Simulation summary

With HSE06, we obtain for a sheet of Mo3Se5S (+1.5% biaxial strain in its plane) (remark: doubtful) a valence band maximum below the vacuum level of 6.00 eV.
Calculations on YGa3N4 (Pm) with PBE yield a crystallographic density D_x of 5.524 g/cm^3, an avg. NN distance r_NN of 1.987 Å, a lattice constant a of 5.361 Å, a unit cell dimension b of 3.366 Å, a cell parameter along the c axis of 5.900 Å and a cell angle beta (conventional cell) of 90.62 degrees.
With PBEsol+D3(BJ), we obtain for SbGaSe2Te (#156) a DOS near E_F (about ±0.4 eV) of 0.281 states/eV per atom.
With HSE06, we obtain for Mg3SeTe2 (#44) a calculated E_gap of 2.99 eV.
Calculations on wurtzite CdSe (P63mc) with PBE yield a hole conductivity effective mass (directional harmonic mean) of 0.178 m₀. When it is measured, the hole mass is 0.6 m_e (density-of-states).
Calculations on IrSrBaO4 (#107) with PBEsol yield an atomic volume of 14.3 Å3/atom.
With LDA+SOC, we obtain for Zn2GeSe3 (#156) an effective mass of electrons of 0.53 m₀.
With PBE+D3(BJ), we obtain for GaS (gallium monosulfide) (#166) an atomic volume of 21.5 Å3/atom. Measurements on GaS (P63/mmc) find a volume of 21.57 Å³/atom (diffraction).
Calculations on Al4Co15 (#123) (under biaxial strain of -1% in the (001) plane) with MEAM (force field) yield an E_strained − E_unstrained of 2.174 meV per atom and a mean biaxial stress (tension positive) of -2.965 GPa.
With MACE-MPA-0 (machine-learned potential), we obtain for Ta3HfO8 (#65) an atomic volume of 10.5 Å3/atom.
With PBEsol, we obtain for O3-RhNaO2 ((0001)-plane biaxial strain: +1.5%, cell clamped out of plane) an E_strained − E_unstrained of 5.041 meV per atom and a mean biaxial stress (tension positive) of 5.313 GPa.
Calculations on Ni3FeS8 (#148) with MACE-MPA-0 (machine-learned potential) (remark: without LO-TO splitting) yield an ω_max(Γ) of 387 cm⁻¹.
Calculations on Fe2Na7RbO6 (#12) with PBE+U yield a net magnetization of 0.50 μ_B/atom.
Calculations on NaCrO2 (sodium chromium oxide) (#12) (at a pressure of 12 GPa) with PBEsol yield a lattice constant a of 4.899 Å, a unit cell dimension b of 2.922 Å, a cell parameter along the c axis of 5.447 Å, a crystallographic density D_x of 4.803 g/cm^3, an avg. NN distance r_NN of 2.039 Å and a min. O–1NN distance of 1.971 Å.
Calculations on SrAl2HfO6 (R32) (at 16 GPa) with rVV10 (remark: doubtful) yield a hole conductivity effective mass (directional harmonic mean) of 1.083 m₀.
Calculations on ZrV2N3 (P-3m1) with optB88-vdW yield a DOS near E_F (about ±0.2 eV) of 0.753 states/eV per atom.
Calculations on ordered ZnSe0.8Te0.2 (#119) (under biaxial strain of -1% in the (100) plane) with SevenNet-0 (machine-learned potential) yield an E_strained − E_unstrained of 1.437 meV per atom and a mean biaxial stress (tension positive) of -0.936 GPa.
With PBEsol, we obtain for fcc elemental iron (#225) (remark: not the ground state) an atomic volume of 9.9 Å3/atom. Measurements on it find a volume of 11.89 Å³/atom (diffraction).
With PBEsol, we obtain for NiNd2O4 (#139) a lattice constant a of 3.830 Å, a cell parameter along the c axis of 11.86 Å, a crystallographic density D_x of 7.851 g/cm^3, an avg. NN distance r_NN of 2.125 Å, a min. Ni–1NN distance of 1.915 Å and a longest Ni–neighbour distance in the first coordination sphere of 1.915 Å. As measured, it has a = 3.81, c = 12.31 Å (K2MgF4 type).
Calculations on AgW3Ta (#8) (uniaxial [001] strain of -2%) with EAM (force field) yield an atomic volume of 16.8 Å3/atom.
With PBE, we obtain for Ti3SrBa2O9 (#156) (uniaxial [1-100] strain of -1%) an atomic volume of 13.1 Å3/atom.
With SevenNet-l3i5 (machine-learned potential), we obtain for YSc2N3 (#139) (constrained to the Sc2InN3 lattice) an arithmetic mean of the Voigt and Reuss shear moduli of 140.7 GPa, an E_Hill of 348.7 GPa, a single-crystal elastic constant C11 of 408.1 GPa, a single-crystal elastic constant C12 of 153.3 GPa, a single-crystal elastic constant C13 of 112.6 GPa and a single-crystal elastic constant C33 of 434.9 GPa.
Calculations on FeMgO3 (#148) (under biaxial strain of +1% in the (0001) plane) with PBE yield a strain perpendicular to the (0001) plane of -0.776 %.
Calculations on a freestanding sheet of CrCl3 (chromic chloride) with r2SCAN yield a net magnetization of 0.75 μ_B/atom.